Calculated properties

Calculations on ordered SnS$_{1.25}$Se$_{0.75}$ [Cm] (ε_[100] = +1.6%, uniaxial) with GGA-PBE yield a calculated minimum direct band gap of 0.563 eV. In experiments on unstrained SnS1.25Se0.75 (alloy, P-3m1), the optical gap is 1.71 eV (300 K, piezoreflectance). With GGA-PBE, we obtain for Ti$_{2}$HgC$_{2}$ [P4mm] a DOS within ~0.2 eV of E$_{F}$ of 0.289 states/eV per atom. Calculations on NiCu [P4/nmm] with GGA-PBE yield a total magnetic moment per atom of 0.20 μ_B/atom. Calculations on IrNi$_{3}$Si$_{4}$ [Pm] with SevenNet-0 (machine-learned potential) yield a K$_{0}$ of 175 GPa. With GGA-PBEsol, we obtain for ZnLa$_{2}$O$_{4}$ [I4/mmm] (+2.25% shear deformation between [110] and [001]) an energy relative to the unstrained structure of 1.114 meV atom⁻¹ and a σ$_{shear}$ of 1.223 GPa. Calculations on FePt$_{2}$Ni [P4/mmm] with GGA-PBE yield a length of lattice vector a of 3.862 angstrom, a lattice constant c of 3.684 angstrom, a density of 15.25 g/cc and a ⟨d$_{NN}$⟩ of 2.669 angstrom. In the lab, FePt2Ni (P4/mmm) shows a = 3.871, c = 3.635 Å (ferronickelplatinum) and a density of 15.39 g/cm³ (ferronickelplatinum, calculated from X-ray cell). With GGA-PBEsol, we obtain for BAlNP [R3m] (-1% (0001) biaxial strain) an average volume per atom of 11.2 Å³ per atom. With LDA (VWN), we obtain for fluorite-type CoSi2 [Fm-3m] (+1% uniaxial strain along [111]) a DOS within ~0.2 eV of E$_{F}$ of 0.354 states/eV per atom and an average electron speed at the Fermi level of 7.285 10⁵ m/s. With PET-OMat-S (machine-learned potential), we obtain for MgNi$_{4}$S$_{6}$ [R$\bar{3}$] a frequency of the lowest Γ-point optical mode (negative values denote imaginary frequencies) of 109.3 cm⁻¹. Calculations on Ba$_{2}$ZrSnO$_{6}$ [P4/mmm] with LDA yield a frequency of the lowest Γ-point optical mode (negative values denote imaginary frequencies) of 94.40 cm⁻¹. With GGA-PBEsol, we obtain for ordered Cd$_{0.5}$Zn$_{0.5}$SnO$_{3}$ [R3] a formation enthalpy of -1.54 eV per atom. Calculations on a freestanding sheet of P (ε$_{biax}$ = -0.8% in plane) with GGA-PBE yield an electron affinity (EA) of 4.18 eV.